Computed values

Task: estimate the GFN1-xTB (tight binding) result for VMoW$_{2}$S$_{8}$ [Pmm2] (ε_[001] = -2%, uniaxial).
Answer: atomic volume 16.3 Å³ per atom

Q: What does revPBE give for MnNaAs [P4/nmm]?
A: The atomic volume is 20.8 Å³ per atom.
Experimentally, it has a volume of 20.87 Å³/atom (diffraction).

Q: What does PBE+D3(BJ) give for rock-salt RbBr?
A: The calculated electronic band gap is 4.36 eV.
In experiments on it, the band gap is 7.7 eV (single crystal).

Task: estimate the PET-OMat-S (machine-learned potential) result for In$_{2}$Au$_{3}$ [P$\bar{3}$m1] (ε_[11$\bar{2}$0] = -1%, uniaxial).
Answer: E(ε) − E(0) -0.511 meV per atom and uniaxial stress (tension positive) 0.605 GPa

Task: estimate the MACE-MPA-0 (machine-learned potential) result for Al$_{2}$LaCaO$_{6}$ [Fm$\bar{3}$m].
Answer: polycrystalline longitudinal sound velocity 7.441 km/s, S-wave velocity of the polycrystalline material 3.845 km/s and θ$_{D}$ from elastic constants 578.0 K

Q: What does DFT-PBEsol give for ordered ZnSe$_{0.5}$Te$_{0.5}$ [R3m] (ε_[0001] = +1%, uniaxial)?
A: The calculated minimum direct band gap is 0.462 eV.
Experiment gives unstrained ZnSe0.5Te0.5 (alloy, F-43m) a band gap of 2.3 eV.

Task: estimate the DFT (LDA) result for 2H-TaS2 [P63/mmc].
Answer: lowest zone-center optical phonon frequency (negative if imaginary) 35.66 cm⁻¹

Task: estimate the MACE-MPA-0 (machine-learned potential) result for Y2OTe2 [P-6m2].
Answer: atomic volume 27.8 Å³ per atom